Calculated properties

At the HSE06 hybrid DFT level, ThBeF6 (space group No. 82) shows a computed smallest direct gap of 9.10 eV. At the r2SCAN+U level, trivanadium heptoxide (V3O7) (space group No. 2) (remark: the magnetic order is undecided) shows a net magnetic moment μ of 0.1 μ_B/atom. According to r2SCAN+rVV10, EuAg2SnSe4 (space group I222) has a volume of 26 Å³/atom. According to r2SCAN meta-GGA, AgMnF3 (space group Pnma) has a maximum magnetic moment on an individual atom of 4.22 Bohr magnetons, a volume magnetization μ0M of 0.00 T and an energy by which FM order is favored over the best competing order of -38 meV per magnetic atom. According to r2SCAN meta-GGA, Ga3InTe6 (space group No. 8) has a volume of 38 Å³/atom. At the PBE linear response level, Fe3Co4Si (space group Im-3m) (transition: Curie) shows a linear-response Curie–Weiss temperature ΘCW of 1385 K and an energy width of the spin-wave dispersion from a linear-response (LR) calculation of 1172 meV. At the r2SCAN+U level, CoCd2O4 (space group No. 70) shows a volume of 13 Å³/atom. According to HSE06 hybrid DFT, MoTiLaSrO6 (space group No. 7) has a maximum magnetic moment on an individual atom of 1.54 Bohr magnetons, a volume magnetization μ0M of 0.00 T and an energy by which FM order is favored over the best competing order of -49 meV per magnetic atom. According to r2SCAN meta-GGA, potassium cyanide (KCN) (space group No. 9) has a mass per unit volume of 1.60 g/cm³, a ΔE vs. competing phases of 123 meV per atom and a cohesive energy per atom of 4.79 eV atom⁻¹. Experimentally, KCN (Fm-3m) has a density of 1.5 g/cm³ (298 K). At the r2SCAN+U level, Ba4Co3O7 (space group I-43m) shows a maximum magnetic moment on an individual atom of 2.40 Bohr magnetons, a volume magnetization μ0M of 0.00 T and an energy by which FM order is favored over the best competing order of -146 meV per magnetic atom. According to r2SCAN meta-GGA, silver tetrachloroaurate (AgAuCl4) (space group No. 14) has a volume of 25 Å³/atom. Experimentally, AgAuCl4 (C2/c) has a volume of 24.88 Å³/atom (diffraction). According to r2SCAN+U, MnCuF4 (space group No. 2) has a mass per unit volume of 4.69 g/cm³ and a ΔE vs. competing phases of 28 meV per atom.